First-principles data

## ZrSn2S6 (C2/m)
HSE06 results
calculated bandgap energy: 1.5 eV

## caesium trifluoride (No. 205)
r2SCAN with independent particles and HSE06's gap, at long wavelengths results
long-wavelength birefringence in the independent-particle approximation: 0.000
static refractive index in the independent-particle approximation: 1.61

## Zr2CBi (No. 194)
r2SCAN results
r2SCAN plasma frequency: 5.47 eV
r2SCAN resistivity of a square wire of width 8 nm at room temperature: 25.9 μΩ·cm
electrical resistivity due to phonon scattering at 77 K, calculated with Ziman's formula and the r2SCAN functional: 3.73 μΩ·cm
phonon-limited temperature coefficient of resistivity α (r2SCAN, 300 K): 0.37 % per K
τ_Drude (300 K, r2SCAN): 7.8 fs
resistivity anisotropy ρ_max/ρ_min: 2.74

## BaCdGe (No. 194)
r2SCAN results
ρ: 5.83 g/cm^3
energy above the lowest-energy combination of other phases: -40 meV atom⁻¹
energy of cohesion: 2.91 eV/atom
DOS at EF: 0.09 per eV per atom

## LaBi2O4I (No. 123)
r2SCAN+D4 results
ΔEf: -2.1 eV/atom

## Si3P2 (No. 74), carriers: both
HSE06 with spin-orbit coupling where it matters results
electron band mass: 0.32 m_0

## pyrite-type rhodium diselenide
PBEsol results
intrinsic (phonon-limited) resistivity along the easy transport direction at room temperature: 58.97 μΩ·cm
resistivity anisotropy ρ_max/ρ_min: 1.00
electron-phonon resistivity at 77 K in the Ziman approximation: 10.29 μΩ·cm
temperature coefficient of resistivity (TCR) due to electron-phonon scattering at room temperature: 0.36 % per K
electron mean free time in the Drude model at room temperature: 4.9 fs
ħω_p (PBEsol): 4.10 eV

## KPt3P4 (No. 191)
r2SCAN results
ΔEf: -0.5 eV/atom

## CsAlMo2O8 (P-4)
r2SCAN results
average volume per atom: 24 Å³ per atom
measured: CsAlMo2O8 (P-3m1): volume 17.87 Å³/atom (diffraction)

## LuBeAlC2 (No. 156)
r2SCAN+rVV10, averaged at 300 K results
average effective mass of holes: 0.53 m_0

## Ti2O3(OH)2·2H2O (No. 12)
HSE06 results
calculated smallest valence-to-conduction band separation at the same k-point: 4.60 eV

## double perovskite barium yttrium tantalate (No. 225)
r2SCAN results
remark: without LO-TO splitting
highest optical phonon frequency at Γ: 826 cm⁻¹

## hexagonal lithium potassium sulphate
r2SCAN results
static relative permittivity: 5

## cubic perovskite rubidium calcium trichloride
r2SCAN+rVV10 results
average volume per atom: 30 Å³ per atom

## La2ZnO4 (P-3m1)
r2SCAN results
calculated bandgap energy: 2.7 eV

## LaRhIn5 (P4/mmm)
r2SCAN results
ΔEf: -0.6 eV/atom